First-principles data

Calculations on scandium-doped wurtzite GaN (41.7% of cation sites) ((0001) film at -2% biaxial strain, one quasi-random Ga28Sc20N48 cell) with r2SCAN+rVV10 (remark: not checked against measurements) yield a lattice constant a of 3.266 angstrom and a unit-cell edge c of 5.305 angstrom.
With PBEsol, we obtain for rutile-type SnO2 (stress-free, space group P42/mnm, the ideal rutile cell's axes a ≤ b) an a of 4.769 angstrom, a lattice parameter b of 4.769 angstrom, a cell parameter along the c axis of 3.211 angstrom and a cell volume per formula unit of 36.52 Å3.
Calculations on zinc- and zirconium-codoped wurtzite AlN, with 8.33% and 8.33% of cation sites occupied, respectively ((0001) film at -1% biaxial strain, one quasi-random Al40Zn4Zr4N48 cell) with r2SCAN+rVV10 (remark: not checked against measurements) yield a lattice constant a of 3.133 angstrom and a unit-cell edge c of 5.048 angstrom.
Calculations on wurtzite Zn0.67Mg0.33O doped with Y (12.5% of cation sites), charge-compensated by cation vacancies (6.25% of cation sites) (stress-free, one quasi-random Zn23Mg16Y6O48 cell) with PBEsol (remark: not checked against measurements) yield a lattice constant a of 3.344 angstrom and a unit-cell edge c of 5.008 angstrom.
Calculations on boron- and lutetium-codoped wurtzite AlN, with 4.17% and 4.17% of cation sites occupied, respectively (stress-free, one quasi-random Al44B2Lu2N48 cell) with LDA (remark: not checked against measurements) yield a lattice constant a of 3.090 angstrom and a unit-cell edge c of 4.937 angstrom.
Calculations on Sc2BC2 (space group I4/mmm) with r²SCAN yield an a of 3.333 angstrom and a unit-cell edge length c of 10.658 angstrom. When it is measured, a = 3.326, c = 10.674 Å (diffraction).
With LDA, we obtain for Sc-substituted GaN in the rocksalt structure (Sc cation-site fraction 58.3%) (stress-free, one quasi-random Sc28Ga20N48 cell) a lattice constant a of 4.339 angstrom.
With RPBE, we obtain for NiLa (space group Cmcm) (axes a < c < b) an a of 3.909 angstrom, a lattice parameter b of 11.102 angstrom and a unit-cell edge length c of 4.419 angstrom. Experimentally, it has a = 3.907, b = 10.81, c = 4.396 Å (on the paper's own axes).
Calculations on Al-doped rutile TiO2 with 2 Al replacing Ti and 1 O vacancy per 16 formula units (lowest arrangement found, (001) film at -2% biaxial strain, space group Fmm2, the ideal rutile cell's axes a ≤ b) with LDA (remark: not checked against measurements; the rutile cell can't hold a distortion that may lower it) yield an a of 4.446 angstrom, a lattice parameter b of 4.446 angstrom, a cell parameter along the c axis of 2.954 angstrom, a cell volume per formula unit of 29.18 Å3 and a maximum lattice angle deviation from 90° of 1.1 degrees.
With r²SCAN, we obtain for a random bcc Mo0.5Nb0.5 alloy a lattice constant a of 3.221 angstrom, an average Mo-Mo nearest-neighbor distance of 2.764 angstrom, a ⟨d(Mo-Nb)⟩ of 2.787 angstrom and an average Nb-Nb nearest-neighbor distance of 2.820 angstrom.
With LDA, we obtain for Sc-alloyed GaN in the layered hexagonal phase (layers held flat, 16.7% Sc on cation sites, ordered in full columns along c) (stress-free, Ga40Sc8N48 cell) a lattice constant a of 3.354 angstrom and a unit-cell edge c of 4.554 angstrom.
With r²SCAN, we obtain for copper germanium sulfide (space group Imm2) (axes a < c < b) an a of 3.749 angstrom, a lattice parameter b of 11.103 angstrom and a unit-cell edge length c of 5.275 angstrom.
With PBEsol, we obtain for rock-salt lutetium monosulfide (space group Fm-3m) an a of 5.308 angstrom. As measured, it has a = 5.35 Å (cubic).
Calculations on Pca2₁ Hf0.5Zr0.5O2 with 6.25% Pb on cation sites, compensated by vacancies on 3.12% of O sites (stress-free, one quasi-random Hf15Zr15Pb2O62 cell) with HSE06 (remark: not checked against measurements) yield a lattice constant a of 5.291 angstrom, a lattice constant b of 5.041 angstrom and a unit-cell edge c of 5.110 angstrom.
With r2SCAN+rVV10, we obtain for polar orthorhombic (Pca21) ZrO2 with Ge on 6.25% of the cation sites ((111) film at -2% biaxial strain, one quasi-random Zr30Ge2O64 cell) (remark: not checked against measurements) a lattice constant a of 5.262 angstrom, a lattice constant b of 5.004 angstrom and a unit-cell edge c of 5.037 angstrom.
Calculations on a perovskite SrTiO3 supercell of 4 formula units with 1 Ti replaced by Y and 1 H added interstitially (lowest arrangement found, stress-free, space group P1, pseudocubic axes a ≤ b ≤ c) with PBEsol (remark: not checked against measurements) yield an a of 3.893 angstrom, a lattice parameter b of 3.973 angstrom, a cell parameter along the c axis of 4.142 angstrom, a cell volume per formula unit of 64.05 Å3, an average M–X–M angle between connected octahedra of 162.3 degrees and a maximum lattice angle deviation from 90° of 0.5 degrees.